Computed values

LiCaMgSiN3 [C2/m, no. 12]
functional: DFT-HSE06
computed least direct gap: 4.65 eV

SnB2O3F2 [P31m, no. 157]
functional: DFT-HSE06
computed least direct gap: 6.01 eV
computed band gap with spin-orbit coupling: 5.75 eV
experimental value: band gap = 5.1 eV (powder, UV-vis reflectance)

ZrMoO4 [P2/c, no. 13]
functional: DFT-HSE06
computed least direct gap: 1.66 eV

ordered Ge0.5Si0.5S2 [I-4, no. 82]
functional: DFT-HSE06
computed least direct gap: 3.81 eV

CaLaMgSbO6 [Pc, no. 7]
functional: DFT-HSE06
computed least direct gap: 5.88 eV
density: 5.69 g/cm³
energy above competing phases: -2 meV/atom

Ca2GeO4 [Pnma]
functional: DFT-HSE06
computed least direct gap: 5.54 eV

Au2SnSe3 [Cc]
functional: DFT-HSE06
computed least direct gap: 1.57 eV
computed band gap with spin-orbit coupling: 1.39 eV

Ag2GaAlO4 [Pc]
functional: DFT-HSE06
computed least direct gap: 2.31 eV
density: 5.87 g/cm³
energy above competing phases: 46 meV/atom